Lattice constant c: calculated and measured

CuAu-ordered CuInS2 (P-4m2)
- calculated, r²SCAN: 5.488 Å
- calculated, HSE06: 5.523 Å
- calculated, GGA-PBEsol: 5.451 Å
- experiment: 5.498 Å (single crystal, single-crystal X-ray diffraction)

Ce2PdIn8 (P4/mmm)
- calculated, GGA-PBEsol: 12.02 Å
- experiment: 12.21 Å (powder X-ray diffraction)
- experiment: 12.203 Å (tetragonal Ho2CoGa8 type, single crystal, single-crystal X-ray diffraction)

Zr2N2Se (P63/mmc)
- calculated, r²SCAN: 13.24 Å
- calculated, HSE06: 13.2 Å
- experiment: 13.164 Å

Rb3NiO2 (P41212)
- calculated, r²SCAN: 14.5 Å
- experiment: 14.742 Å (303 K, powder X-ray diffraction)

IrSb (P63/mmc)
- calculated, r²SCAN: 5.559 Å
- calculated, GGA-PBEsol: 5.525 Å
- experiment: 5.521 Å (NiAs type, 298 K)

NiAs-type ZrTe (P63/mmc)
- calculated, GGA-PBEsol: 7.859 Å
- calculated, GGA-PBE: 7.926 Å
- calculated, r²SCAN: 7.874 Å
- experiment: 6.693 Å (NiAs type)
- experiment: 6.647 Å (NiAs type)

tetragonal Ru2Si3
- calculated, r²SCAN: 8.864 Å
- calculated, GGA-PBEsol: 8.845 Å
- experiment: 8.823 Å (diffraction)

Tb2Pd2In (P4/mbm)
- calculated, GGA-PBEsol: 3.693 Å
- experiment: 3.72 Å (neutron diffraction)